crystal & space group & case & method & remark & highest Γ-point phonon frequency [cm-1] & experiment \\
\hline
CdPbS2 & P3m1 & - & r²SCAN+rVV10 & without LO-TO splitting & 289 & - \\
Li2MgZrO4 & I-4m2, #119 & - & PET-MAD-S 1.6 (machine-learned potential) & without LO-TO splitting & 545 & - \\
GaAlAsSb & P3m1, #156 & +1.6% [0001] uniaxial strain, lateral dimensions fixed & PBE & without LO-TO splitting & 306 & - \\
CoPtSn4 & P4/mmm, #123 & - & PBEsol & without LO-TO splitting & 187 & - \\
Mn3B & Cmcm, #63 & - & MACE-MPA-0 (machine-learned potential) & without LO-TO splitting & 520 & - \\
hexagonal close-packed Zn & - & +1.5% biaxial strain parallel to (11-20) & PBEsol & without LO-TO splitting & 147 & unstrained Zn (hcp, P63/mmc): highest zone-centre phonon 4.57 THz (80 K, Γ3+ mode) \\
GeSn2N4 & Pm & - & SevenNet-0 (machine-learned potential) & without LO-TO splitting & 763 & - \\
La2GeSiO7 & Cm & - & MACE-MPA-0 (machine-learned potential) & without LO-TO splitting & 914 & - \\
TaSi4C5 & R3m & - & GFN1-xTB (tight binding) & without LO-TO splitting & 808 & - \\
AuInAl & F-43m, #216 & - & SevenNet-0 (machine-learned potential) & without LO-TO splitting & 159 & - \\
Ag2I3 & R-3c, #167 & - & PBEsol & without LO-TO splitting & 126 & - \\
LaScAl2O6 & R32, #155 & - & PBE & without LO-TO splitting & 732 & - \\
Ga2NSb & R3m, #160 & - & PBE & without LO-TO splitting & 515 & - \\
Pb5Ge11 & P3m1 & - & LDA & without LO-TO splitting & 256 & - \\
Ti5C2N3 & C2/m, #12 & - & GFN1-xTB (tight binding) & without LO-TO splitting & 569 & - \\
grattarolaite (Fe3PO7) & R3m & -2.25% biaxial strain in the (0001) plane & r²SCAN & not the ground state; without LO-TO splitting & 1056 & - \\
Ti2Cl3Br3 & - & sheet & PBE & without LO-TO splitting & 338 & - \\
MgCd2ZnS4 & P3m1, #156 & +1.5% biaxial strain parallel to (0001) & PBEsol & without LO-TO splitting & 366 & - \\
Ga4TeSeS2 & P3m1, #156 & +0.5% biaxial strain parallel to (0001) & rVV10 & without LO-TO splitting & 299 & - \\
SnZn6SeTe6 & Cm, #8 & - & PET-OMAD-S (machine-learned potential) & without LO-TO splitting & 216 & - \\
wurtzite Si0.5Ge0.5 & P6_3mc, #186 & ε_[1-100] = -0.75%, uniaxial & Tersoff (force field) & without LO-TO splitting & 452 & Si0.5Ge0.5 (diamond-type random alloy, Fd-3m): highest zone-centre phonon 490 cm⁻¹ (film, 300 K, Raman scattering) \\
SiSe2 & P3_121, #152 & +1% (0001) biaxial strain, out-of-plane dimension fixed & PET-OMat-S+D3(BJ) (machine-learned potential) & without LO-TO splitting & 429 & unstrained SiSe2 (bulk chain structure of edge-sharing tetrahedra, Ibam): highest zone-centre phonon 515 cm⁻¹ (Raman) \\
CuFeOS & P3m1, #156 & - & CHGNet 0.3.0 (machine-learned potential) & not the ground state; without LO-TO splitting & 312 & - \\
GaTaCGe & P3m1 & - & PET-OMat-S (machine-learned potential) & without LO-TO splitting & 815 & - \\